Computed values

crystal; space group; system; experiment; method; remark; result
Ni-Ag compound Ni₄Ag; R3̄m, No. 166; -; -; DFT (PBEsol); -; "speed of sound (shear waves, polycrystal) 2.815 km/s; θD from elastic constants 413.2 K"
silver antimony disulfide; Pnma, No. 62; -; AgSbS2 (C2/c): volume = 23.17 Å³/atom (diffraction); DFT (PBEsol); -; mean atomic volume 22.7 Å³ per atom
GaIn₄PAs₄; Imm2, No. 44; -; -; HISS; -; CBM effective mass 0.06 mₑ
AgYCaSrSe₄; P2/m, No. 10; -0.8% biaxial strain in the (001) plane; -; rSCAN; -; calculated bandgap energy 1.22 eV
Zr₂HfSe₃Te₃; P3m1, No. 156; -; -; r2SCAN+D3(BJ); -; mean density of states in a window of roughly ±0.2 eV centred on EF 0.176 states/eV per atom
zinc scandium gallium oxide (Zn₂ScGa₃O₈); R3̄m, No. 166; on the lattice of Zn2AlGa3O8; -; DFT (PBEsol); -; calculated bandgap energy 2.93 eV
Ga₂In₂P₂SbAs; P2, No. 3; -; -; PET-OMAD-S (machine-learned potential); -; E_f -0.19 eV/atom
γ-gallium monoselenide; R3m, No. 160; -; band gap = 2.0 eV; mBEEF; -; calculated minimum direct band gap 1.562 eV
Co₄CuFeSc₂C₂; I4/mmm, No. 139; -; -; r2SCAN meta-GGA; -; lowest Γ-point phonon frequency excluding acoustic modes (imaginary reported as negative) 73.58 cm-1
W2Mo4RuRh; Pmmm; -; -; HSE06 hybrid DFT; -; calculated bandgap energy 0.00 eV
zirconium aluminum boride (Zr₄Al₅B₃); P6̄m2, No. 187; -; -; DFT (PBEsol); -; calculated bandgap energy 0.00 eV
C15 HfV2; Fd-3m; -; volume = 16.97 Å³/atom (diffraction); PET-OMat-S (machine-learned potential); -; mean atomic volume 16.3 Å³ per atom
NaLi2ScP2; P-3m1; -; -; r2SCAN meta-GGA; -; E_f -0.98 eV/atom
Mg2GeZnO4; Pmm2; on the lattice of Mg2SnZnO4; -; HSE06 hybrid DFT; -; calculated bandgap energy 2.38 eV
AgScBaTe₂Se; Cmcm, No. 63; -; -; r2SCAN meta-GGA; -; CBM effective mass 0.60 mₑ
barium gold tin germanide (BaAuSnGe₂); I4mm, No. 107; -; -; DFT (PBEsol); -; K0 66 GPa
HgCd₅Se₄Te₂; P3m1, No. 156; -; -; r2SCAN meta-GGA; doubtful: the gap is so narrow that the bands may be crossed or inverted; calculated minimum direct band gap 0.141 eV
rubidium mercury oxide (Rb₂HgO₂); I4/mmm, No. 139; -3% biaxial strain in the (110) plane, other dimensions held; -; DFT-LDA; -; calculated minimum direct band gap 2.160 eV
Pd-Cu-In compound PdCu₂In; P4/mmm, No. 123; -; -; r2SCAN meta-GGA; -; mean atomic volume 14.6 Å³ per atom
ScIr2In; Fm-3m; on the lattice of ScNi2In; -; DFT (PBEsol); -; bulk resistivity at room temperature 6.6 μΩ cm
barium platinate; Cmcm, No. 63; on the lattice of SrPtO3; -; DFT-LDA; -; calculated minimum direct band gap 0.559 eV
Hf-Zr-Rh compound Hf₂ZrRh; P4/mmm, No. 123; -; -; SG4; -; lowest Γ-point phonon frequency excluding acoustic modes (imaginary reported as negative) 84.10 cm-1
Ca-Hf-Ti-Pt compound CaHfTiPt₂; I4̄m2, No. 119; -; -; PBEsol+DMFT; -; "largest lasting magnetic moment of any d shell in the paramagnetic regime 0.148 Bohr magnetons; maximum equal-time d-shell moment 1.637 Bohr magnetons; m*/m_band 1.085"
sodium iridium fluoride (NaIrF₆); R3̄, No. 148; -; -; HSE06 hybrid DFT; -; max. atomic spin moment ms 1.397 Bohr magnetons